Simulation summary

We ran DFT (r2SCAN) on the (10-10) surface of Pd2AgZn6 in P-62m (19.2 Å film) and found that its mean nearest-neighbour (NN) spacing is 2.610 Å, its distance between the top and bottom atomic planes of the slab is 17.64 Å and its minimum distance between any two atoms is 2.537 Å.
When a neutral C interstitial in Ca8As5Se in I-4 (28-atom cell, from the pure elements) is calculated with hybrid DFT (HSE06) (remark: doubtful: it includes the strain energy of another functional's geometry), the defect formation energy is 2.35 eV.
When CaRhBi in Pnma is calculated with DFT (PBEsol), the density of electronic states g(E) within roughly 0.4 eV on either side of the Fermi level is 0.601 states/eV per atom.
When a neutral Pt-site vacancy (VPt) (site 1 of 5) in Pt5SSe8Te in P3m1 (45-atom supercell, elemental reference states) is calculated with optB88-vdW (remark: doubtful: it includes the strain energy of another functional's geometry), the defect formation energy is 2.36 eV.
We ran hybrid DFT (HSE06) on Cs2ThI2Br4 in I4/mmm (remark: doubtful: the cell and its end members may not have kept one structure) and found that its ΔH_mix relative to Cs2ThI6 (Fm-3m) and Cs2ThBr6 (Fm-3m) is 1.522 meV atom⁻¹.
When Al5Ir in I4/mcm is calculated with optB88-vdW, the density of electronic states g(E) within roughly 0.4 eV on either side of the Fermi level is 0.315 states/eV per atom.
When a vanadium dopant on a Sn site in dolomite-type BaB2SnO6 (1 of 4 replaced) is calculated with HSEsol (remark: doubtful), the calculated largest eigenvalue gap in the neighborhood of the Fermi level is 2.973 eV.
We ran hybrid DFT (HSE06) on Zr5HfN5 in C2/m and found that its density of electronic states g(E) within roughly 0.4 eV on either side of the Fermi level is 0.317 states/eV per atom.
When ErSeO3Cl in Pnma is calculated with SevenNet-l3i5 (machine-learned potential), the V/N is 18.9 Å³/atom. Measurements on ErSeO3Cl (Pnma) find a volume of 18.20 Å³/atom (diffraction).
We ran SOGGA on Ga substituting for Pt (site 2 of 3) in Ca2Pt4ZnSi3 in P-4m2 (1 in 16) and found that its density of electronic states g(E) within roughly 0.4 eV on either side of the Fermi level is 0.462 states/eV per atom.
When a Pd dopant on a Cu site (PdCu) in CuPt7 in Fm-3m (1 of 4 replaced) is calculated with DFT (r2SCAN), the cell length a is 7.821 Å, the average distance from the impurity site to the 12 nearest atoms is 2.796 Å and the relative change in mean atomic volume is 0.603 %.
When a Cl dopant on a F site (ClF) (site 1 of 3) in TiCaF5 in C2/c (1 of 20 replaced) is calculated with HISS (remark: doubtful), the calculated largest eigenvalue gap in the neighborhood of the Fermi level is 4.750 eV.
We ran DFT (r2SCAN) on the (110) surface of La3RhAu in Cmcm (11.7 Å film) and found that its density of electronic states g(E) within roughly 0.2 eV on either side of the Fermi level is 1.030 states/eV per atom.
When the (11-20) surface of Zr2In in P63/mmc (10.0 Å film) is calculated with DFT (r2SCAN), the electron work function is 4.14 eV.
When a film, in (110) orientation, of Ir2WTi3 (~9 Å thick ({110} of the parent cubic lattice), outermost Ir replaced by Rh) is calculated with OFR2, the calculated energy band gap is 0.00 eV.
When Y substituting for Ba (9-fold site) in Ba5V5O14 in P-3m1 (1 in 5) is calculated with DFT (PBEsol), the density of electronic states g(E) within roughly 0.4 eV on either side of the Fermi level is 0.397 states/eV per atom, the spin polarisation of the electronic states near the Fermi level is 40.83 %, the total spin magnetic moment of the cell is 5.49 Bohr magnetons and the largest local spin magnetic moment μ_spin is 1.507 Bohr magnetons.
We ran HSE12s on a CoIrTiSi(1 1 0) slab in F-43m (d_slab = 8.3 Å) (remark: not the ground state; doubtful: this k-mesh is coarse for a metal) and found that its electron work function is 4.31 eV.
We ran SOGGA11 on a Nb dopant on a Ge site (NbGe) in stannite ZnCu2GeS4 in I-42m (1 of 5 replaced) and found that its total spin magnetic moment of the cell is 0.926 Bohr magnetons and its largest local spin magnetic moment μ_spin is 0.541 Bohr magnetons.
We ran hybrid DFT (HSE06) on an I dopant on a S site (IS) (next to 4 Zn) in Zn4CdS2Se3 in Imm2 (1 of 6 replaced) (remark: doubtful: it includes the strain energy of another functional's geometry) and found that its energy of substitution is 2.41 eV.
When Hf2FeLiO6 in R3 is calculated with DFT (r2SCAN), the magnetic moment is 0.50 μB/atom.
We ran hybrid DFT (HSE06) on a ZnBeS2(0 1 0) slab in Pmn21 (d_slab = 21.7 Å) and found that its EA is 2.73 eV.
When an ultrathin sheet of ZrHfSSe3 in Cm (number of layers: 1) is calculated with DFT (LDA) (remark: doubtful: it includes the strain energy of another functional's geometry), the heat of formation is -1.37 eV atom⁻¹.
When a Zn dopant on a Cd site (ZnCd) (site 2 of 3) in InCd3ScO6 in R3m (1 of 12 replaced) is calculated with DFT (r2SCAN), the energy of substitution is -0.87 eV.
When a Li dopant on a Ni site (LiNi) in CuAl2-type NiTa2 (1 of 8 replaced) is calculated with DFT (LDA) (remark: doubtful: it includes the strain energy of another functional's geometry), the energy of substitution is 2.43 eV.